Computed values

[PBE] Ge₂ZrTiO₆ (space group Pmm2, #25): lowest optical-branch frequency at the BZ center (negative for an imaginary mode) = -157.3 1/cm
[PBEsol] CoAl (space group P6̄m2, #187) (remark: without LO-TO splitting): top zone-centre optical mode = 401 1/cm
[PBEsol] TiPO4 (space group Cmcm): formation enthalpy = -2.6 eV atom⁻¹
[PBEsol] WRe₇ (space group Pmmm, #47), +3% uniaxial strain along [100]: density of states within about 0.2 eV of the Fermi energy = 0.814 states/eV per atom, strain energy = 18.02 meV atom⁻¹, stress along the uniaxial loading direction (positive for tension) = 12.69 GPa
[PET-OMat-S (machine-learned potential)] MnFeNi₆ (space group P4/mmm, #123): second-order elastic constant C44 = 134.3 GPa
[PBE] Ti₂AlC MAX phase: density of states within about 0.2 eV of the Fermi energy = 0.348 states/eV per atom
[LDA] 3R-NbS2 (space group R3m): volume per atom = 18 Å³ per atom
[PET-MAD-S 1.6 (machine-learned potential)] fcc Pt: Voigt–Reuss–Hill shear modulus = 29.00 GPa, Young's modulus E in the Hill approximation = 83.26 GPa, second-order elastic constant C11 = 242.2 GPa, second-order elastic constant C12 = 201.1 GPa, second-order elastic constant C44 = 36.51 GPa [experiment: shear modulus 63.7 GPa (fcc), Young's modulus 168 GPa (isotropic), C11 346.7 GPa (single crystal, 300 K), C12 251 GPa (fcc), C44 76.5 GPa (single crystal, 300 K)]
[rev-vdW-DF2] MgPbGe₂N₄ (space group Cm, #8), at 2 GPa (remark: doubtful): mh* (harmonic average over directions) = 0.702 m₀
[PBEsol] WC-type TaC: density of states within about 0.2 eV of the Fermi energy = 0.809 states/eV per atom, avg. Fermi velocity vF = 3.758 10⁵ m/s, Voigt–Reuss–Hill shear modulus = 146.6 GPa, Young's modulus E in the Hill approximation = 380.2 GPa, second-order elastic constant C11 = 536.3 GPa, second-order elastic constant C12 = 183.9 GPa [experiment: TaC (Fm-3m): shear modulus 216 GPa (room-temperature experiment of Brown et al. 1966), Young's modulus 538 GPa (polycrystal, 298 K, C/Ta 0.994, adjusted to zero porosity)]
[PBEsol] AuGaAl (space group F-43m), on the lattice of CuGaAl: bulk modulus B0 = 227 GPa
[PBEsol] ThRh (space group Cmcm, #63): formation enthalpy = -0.9 eV atom⁻¹ [experiment: formation enthalpy -232.6 kJ/mol (orthorhombic, 298 K)]